r2SCAN predicts that IrPtB (space group Fdd2) has a cell volume per atom of 12.5 Å³/atom.

r2SCAN+rVV10 gives Zr2Se3S (space group Pmn2_1) a cell volume per atom of 25.4 Å³/atom.

r2SCAN+rVV10 gives TlAgHgBr4 (space group P2_1/m) a cell volume per atom of 29.4 Å³/atom.

r2SCAN+rVV10 predicts that BaLaSb (space group I4/mmm) has a cell volume per atom of 37.9 Å³/atom.

r2SCAN gives PdCu14Ge (space group Amm2) a cell volume per atom of 11.9 Å³/atom.

r2SCAN gives Sr2Ag3AuIn4 (space group P-4m2) a cell volume per atom of 25.4 Å³/atom.

r2SCAN gives Mn4Pd3Au8 (space group P4/mmm) a cell volume per atom of 16.9 Å³/atom.

r2SCAN+rVV10 predicts that Rb3Tl2Cl3F2 (space group I4/mmm) has a cell volume per atom of 33.2 Å³/atom.

r2SCAN gives Mg2AlPaS6 (space group R3) a cell volume per atom of 20.9 Å³/atom.

r2SCAN+rVV10 gives Rb3BiPu3Se8 (space group C2/m) a cell volume per atom of 33.2 Å³/atom.

r2SCAN predicts that Y6AgIn (space group I4/mmm) has a cell volume per atom of 29.4 Å³/atom.

r2SCAN predicts that NaTl2Cu2F7 (space group I4/mmm) has a cell volume per atom of 14.8 Å³/atom.

r2SCAN+rVV10 gives C12H10Br2 (space group C2/c) a cell volume per atom of 10.4 Å³/atom. Experimentally, it has a volume of 10.94 Å³/atom (133 K, diffraction).

r2SCAN gives La7Pt2Ag2 (space group Imm2) a cell volume per atom of 30.9 Å³/atom.

r2SCAN gives Zr3AuN (space group Pm-3m) a cell volume per atom of 17.6 Å³/atom.

r2SCAN gives Sc2TiAlO (space group P4/mmm) a cell volume per atom of 15.9 Å³/atom.